{"formula": "tetragonal Bi3ThO4F5", "sg": "P4/n", "xc": "r2SCAN", "cell volume per atom [A^3/atom]": 14.3}
{"formula": "orthorhombic KAlSeS", "sg": "I212121", "xc": "PBE", "total magnetic moment per atom [μB/atom]": 0.00}
{"formula": "AgIO3", "sg": "Pna21", "xc": "PBEsol", "cell volume per atom [A^3/atom]": 14.8, "experimental value": "AgIO3 (Pca21): volume 15.94 Å³/atom (diffraction)"}
{"formula": "tetragonal EuNiSi3", "sg": "I4mm", "xc": "PBE", "cell volume per atom [A^3/atom]": 16.5}
{"formula": "cubic EuIrAgH6", "sg": "F-43m", "xc": "r2SCAN", "formation energy [eV per atom]": -0.41}
{"formula": "rhombohedral (H3O)2NaAl3F12", "sg": "R-3m", "xc": "r2SCAN+rVV10", "formation energy [eV per atom]": -2.78}
{"formula": "K2CuAs", "sg": "Cmcm", "xc": "HSE06", "cell volume per atom [A^3/atom]": 28.4}
{"formula": "monoclinic Ca2Ir2Al", "sg": "C2/c", "case": "treated as non-magnetic", "xc": "r2SCAN", "theoretical bandgap [eV]": 0.00}
{"formula": "tetragonal BaIrAsH", "sg": "P4/nmm", "xc": "r2SCAN", "total magnetic moment per atom [μB/atom]": 0.00}
{"formula": "monoclinic Na3Co3Ge2O10", "sg": "C2/m", "xc": "r2SCAN", "bulk modulus B_0 [GPa]": 110}
{"formula": "SrCa2Zr2O7", "sg": "Cmc21", "xc": "r2SCAN", "formation energy [eV per atom]": -3.51}
{"formula": "orthorhombic LaPS", "sg": "Pnma", "xc": "r2SCAN", "ρ [g/cm^3]": 4.78, "signed distance to the hull of all other phases (positive above) [meV atom⁻¹]": -66, "cohesive energy per atom [eV per atom]": 5.33}